DFT results

strained cells' levels (r2SCAN, without spin-orbit coupling) run on Ag2HgGeS4 (space group Pc) finished: electrons' deformation potential = 5.0 eV
DFT (r2SCAN) run on cubic Ga2Pd (space group Fm-3m, #225) finished: net moment = 0.0 μB per atom
r2SCAN+rVV10 run on BiThTe (space group P4/nmm), (101) surface finished: surface energy = 0.8 J/m²
DFT (r2SCAN) run on Mg(IO3)2·H2O (space group P21/c), (100) surface (remark: perhaps lowered by a distortion) finished: surface energy = 0.4 J/m²
r2SCAN+rVV10 run on monoclinic SbAsSe3 (space group P2_1/c, #14) finished: density = 5.22 g/cm³, energy above competing phases = 18 meV/atom, cohesive energy = 2.99 eV/atom
DFT (r2SCAN) run on pyrochlore LHO, temperature: 300 finished: lattice thermal conductivity in its best direction at 300 K by the Boltzmann equation in r2SCAN = 2.96 W/(m K), mean lattice thermal conductivity with one isotope of each element at 300 K by the Boltzmann equation in r2SCAN = 2.96 W/(m K), share of the heat-carrying phonons' scattering that is by four-phonon collisions at 300 K by the Boltzmann equation in r2SCAN = 15.7 %, free path beyond which half of the heat is carried at 300 K by the Boltzmann equation in r2SCAN = 24.7 nm, lattice thermal conductivity along a at 300 K by the Boltzmann equation in r2SCAN = 2.96 W/(m K), lattice thermal conductivity along b at 300 K by the Boltzmann equation in r2SCAN = 2.96 W/(m K)
hybrid DFT (HSE06) run on monoclinic GdI2Br (space group C2/m, #12) finished: theoretical least direct gap = 4.05 eV
r2SCAN+rVV10 run on rhombohedral ZrBi6O12 (space group R-3, #148) finished: energy of formation = -1.6 eV per atom
DFT (r2SCAN) run on orthorhombic Ho3AsS2 (space group Immm, #71) finished: density = 8.09 g/cm³, energy above competing phases = 0 meV/atom, states at Fermi level = 0.35 per eV per atom
DFT (r2SCAN) run on tetragonal SnY5Te4 (space group I4/m, #87) finished: volume = 30 Å³ per atom
DFT (r2SCAN) run on Hg2TeO5 (space group Pna21) finished: volume = 14 Å³ per atom [experiment: volume = 13.42 Å³/atom (diffraction)]
DFT-LDA run on Hf2CuGe4 (space group Cmcm), (041) surface finished: surface energy = 1.7 J/m²
r2SCAN+rVV10 run on rhombohedral InBi2Te4 (space group R-3m, #166) finished: ratio of the second-greatest to the greatest of the three principal plasma energies = 0.92, share of sunlight that a flat surface absorbs = 41 %, transmittance of daylight through a film 10 nm thick = 14 %, plasmonic quality −ε1/ε2 at 633 nm = 0.00, reflectance at 633 nm = 53 %, contrast of the reflectance between polarisations at 633 nm = 8 points
DFT (r2SCAN) run on cubic AuIrTh2 (space group Fm-3m, #225) finished: theoretical band gap = 0.0 eV
Boltzmann equation in r2SCAN run on wurtzite-kesterite ZnAg2SiS4 finished: mean lattice thermal conductivity at 300 K by the Boltzmann equation in r2SCAN = 0.60 W/(m K), lattice thermal conductivity in its worst direction at 300 K by the Boltzmann equation in r2SCAN = 0.58 W/(m K), ratio of the best direction's lattice thermal conductivity to the worst's at 300 K by the Boltzmann equation in r2SCAN = 1.08, mean width of the phonons, as a share of their frequency, at 300 K by the Boltzmann equation in r2SCAN = 4.20 %, share of the lattice thermal conductivity that is tunnelling between modes at 300 K by the Boltzmann equation in r2SCAN = 21.20 %
DFT (r2SCAN) run on MgTi4O9 (space group C2/m) finished: volume = 10 Å³ per atom
DFT (r2SCAN) run on orthorhombic CoY3O6 (110) (space group Cmc2_1, #36) finished: ionization potential = 4.3 eV
DFT (r2SCAN) run on scheelite-type calcium wolframate finished: shear modulus = 38 GPa, Young's modulus = 100 GPa [experiment: shear modulus = 37.23 GPa (tetragonal, 293 K, Hill average of measured adiabatic single-crystal elastic constants), Young's modulus = 96 GPa]
DFT (r2SCAN) run on tetragonal InAgGeSe4 (space group I-4, #82) finished: energy of formation = -0.5 eV per atom
hybrid DFT (HSE06) run on monoclinic Ca2Ge3O8 (space group C2/m, #12) finished: theoretical least direct gap = 5.35 eV, theoretical band gap with spin-orbit coupling = 5.03 eV
r2SCAN+rVV10 run on monoclinic In2NaAs2 (space group C2/m, #12) finished: net moment = 0.0 μB per atom
r2SCAN+rVV10 run on monoclinic HgAg3I3 (space group C2/m, #12) finished: density = 6.15 g/cm³, energy above competing phases = 79 meV/atom, cohesive energy = 2.25 eV/atom
r2SCAN+U with the gap of HSE06, with independent particles run on monoclinic Sc2Cu2CaO6 (space group C2/m, #12) finished: film's extinction coefficient k at 193 nm = 0.65, film's refractive index n at 193 nm = 2.49
Boltzmann equation in r2SCAN+rVV10 run on tetragonal Bi2OS2 (space group P4/nmm, #129) finished: share of the lattice thermal conductivity that is tunnelling between modes at 300 K by the Boltzmann equation in r2SCAN = 9.00 %, ratio of the best direction's lattice thermal conductivity to the worst's at 300 K by the Boltzmann equation in r2SCAN = 4.16, lattice thermal conductivity in its worst direction at 300 K by the Boltzmann equation in r2SCAN = 0.94 W/(m K), mean width of the phonons, as a share of their frequency, at 300 K by the Boltzmann equation in r2SCAN = 5.00 %, mean lattice thermal conductivity at 300 K by the Boltzmann equation in r2SCAN = 2.91 W/(m K)